Computed values

Crystal & Space group & Case & Functional & Remark & Result & experimental value \\
\hline
ordered GaTe$_{0.5}$Se$_{0.5}$ & #164 & - & vdW-DF-cx & - & volume per atom 27.6 Å^3/atom & - \\
Hf$_{5}$C$_{4}$O & #166 & - & PBEsol & - & formation enthalpy -1.34 eV atom⁻¹ & - \\
SrIrFe & #74 & - & PBEsol & - & lowest q = 0 optical phonon frequency ν$_{opt}$ (minus sign if imaginary) 65.68 cm⁻¹ & - \\
HfSi2O6 & C222 & at 5 GPa & r2SCAN & doubtful & directional harmonic mean hole mass ⟨1/m$_{h}$*⟩⁻¹ 1.779 m₀ & - \\
Pb$_{3}$In$_{2}$O$_{5}$Se & #123 & constrained to the Ba$_{3}$In$_{2}$O$_{5}$Se lattice & EV93 & - & directional harmonic mean hole mass ⟨1/m$_{h}$*⟩⁻¹ 0.524 m₀ & - \\
Ru$_{6}$Al$_{2}$GaB$_{6}$ & #12 & - & SOGGA & doubtful: it includes the strain energy of another functional's geometry & formation enthalpy -0.36 eV atom⁻¹ & - \\
SiS2 & I4/mcm & - & PBEsol+D3(BJ) & doubtful: it relaxed to a cell whose proportions differ from the given one's by over 8% & volume per atom 23.4 Å^3/atom & SiS2 (I-42d): volume 21.34 Å³/atom (diffraction) \\
UCuSb$_{2}$ & #129 & - & PBEsol+SOC & - & net spin moment 0.46 μB/atom & - \\
Ga3AlSe2S2 & P3m1 & +2.4% uniaxial strain along [1-100] & SevenNet-l3i5+D3(BJ) (machine-learned potential) & - & volume per atom 23.4 Å^3/atom & - \\
LiLu2NbO6 & P21/c & -1.6% biaxial strain in the (010) plane & HISS+SOC & - & theoretical VBM–CBM gap 6.03 eV & - \\
Sb2Te3 & R-3m & +0.75% biaxial strain in the (10-10) plane & rev-vdW-DF2 & - & theoretical VBM–CBM gap 0.00 eV & Sb2Te3 (phase not stated): band gap 0.3 eV (approximate value, p-type) \\
PbHg2Te3 & P-3m1 & at 3 GPa & PBEsol & - & density of electronic states g(E) within roughly 0.2 eV on either side of the Fermi level 0.332 states/eV per atom & - \\
Cs2Rh2NiS4 & Cm & - & PBEsol & - & total energy with respect to the Fmmm-ordered phase -10.73 meV per atom & - \\
La$_{2}$Pt & #166 & - & vdW-DF3-opt1 & - & density of electronic states g(E) within roughly 0.2 eV on either side of the Fermi level 1.176 states/eV per atom; average Fermi velocity 3.580 10⁵ m/s & - \\
trimanganese silicide & #225 & - & LDA & - & density of electronic states g(E) within roughly 0.2 eV on either side of the Fermi level 1.223 states/eV per atom; average Fermi velocity 1.719 10⁵ m/s; spin polarisation near the Fermi level 47.89 %; maximum site-projected spin moment 1.678 μ_B & ordered moment 1.72 μB (single crystal, for Mn, single-crystal neutron diffraction) \\
Sr$_{7}$In$_{3}$O$_{2}$ & #65 & +2% uniaxial deformation along [100] & r2SCAN & - & largest In–ligand distance in the first coordination shell 3.771 Å; average strain perpendicular to the loading direction -0.541 % & - \\